Task: estimate the PBEsol result for RuIrGaAl (space group P4mm).
Answer: lowest Γ-point phonon frequency excluding acoustic modes (imaginary reported as negative) 113.7 cm⁻¹

Task: estimate the PBE result for the (11-20) surface of MgO2 (space group R-3m) (7.9 Å film).
Answer: E$_{vac}$ − E$_{CBM}$ 2.22 eV

Q: What does PBE+D3(BJ) give for ZrSnS$_{3}$Se (space group P3m1)?
A: The a-axis lattice constant is 3.678 Å and the lattice parameter c is 11.78 Å.

Q: What does r²SCAN+D4 give for a V$_{\mathrm{Se}}^{0}$ center in β-InSe (space group P6$_{3}$/mmc) (-4.5% biaxial strain in the (0001) plane, 32-atom supercell)?
A: The theoretical largest E$_{g}$ near the Fermi energy is 0.791 eV and the theoretical energy gap between occupied and unoccupied states is 0.791 eV.
Experimentally, undoped InSe (P63/mmc) has a band gap of 1.27 eV (300 K, optical absorption).

Q: What does rev-vdW-DF2 give for Zn substituting for Li (3-fold site) in LiCaSn (space group P-6m2) (1 in 12) (remark: doubtful)?
A: The density of states within about 0.4 eV of the Fermi energy is 0.337 states/eV per atom.

Q: What does LDA give for an Al$_{\mathrm{i}}^{0}$ center in Co$_{2}$AlPb$_{2}$ (space group P$\bar{3}$m1) (calculated in a cell of 30 atoms)?
A: The density of states within about 0.4 eV of the Fermi energy is 0.820 states/eV per atom.

Q: What does PBE give for a (11$\bar{2}$0) slab of HfAl (ca. 8 Å thick, outermost aluminum exchanged for manganese)?
A: The spin polarization P close to the Fermi level is -17.84 % and the largest on-site spin moment is 2.848 Bohr magnetons.

Q: What does MS2 give for a BAlN$_{2}$(11$\bar{2}$0) slab (space group P3m1) (film 5.7 angstroms in thickness) (remark: doubtful: it includes the strain energy of another functional's geometry)?
A: The E$_{surf}$ is 0.76 J m⁻².

Q: What does PBE give for an AgZn$_{3}$(11$\bar{2}$0) slab (space group P$\bar{6}$m2) (film 7.2 angstroms in thickness)?
A: The WF is 4.23 eV.

Q: What does MACE-MPA-0 (machine-learned potential) give for Co$_{3}$Cu$_{2}$ (space group Immm) (remark: without LO-TO splitting)?
A: The maximum zone-center phonon frequency (no LO-TO splitting) is 234 cm⁻¹.

Task: estimate the PBEsol result for BaPbSr$_{2}$Sn$_{4}$O$_{12}$ (space group P4/mmm) (remark: doubtful).
Answer: hole effective mass (harmonic mean over directions) 1.096 m0

Task: estimate the PBE result for Ti4CoIrNi2Si4 (space group Pm).
Answer: E$_{form}$ -0.86 eV per atom

Q: What does PBEsol give for a Sn$_{\mathrm{In}}$ center in ScInGa$_{2}$O$_{6}$ (space group R3) (1-in-4 replacement)?
A: The a-axis lattice constant is 5.227 Å, the lattice parameter c is 13.95 Å, the mean dopant-site bond length (CN = 6) is 2.143 Å and the relative change in mean atomic volume is 0.998 %.

Q: What does PET-MAD-S 1.6 (machine-learned potential) give for CaAl2Ge2 (space group P-3m1)?
A: The E$_{form}$ is -0.48 eV per atom.

Task: estimate the PBEsol result for an Al$_{2}$AsSb(11$\bar{2}$0) slab (space group R3m) (film 10.5 angstroms in thickness).
Answer: E$_{vac}$ − E$_{VBM}$ 5.00 eV

Q: What does PBEsol give for an O$_{\mathrm{i}}^{0}$ center in Ag$_{3}$AsO$_{4}$ (space group P$\bar{4}$3n) (calculated in a cell of 32 atoms)?
A: The density of states within about 0.4 eV of the Fermi energy is 0.408 states/eV per atom.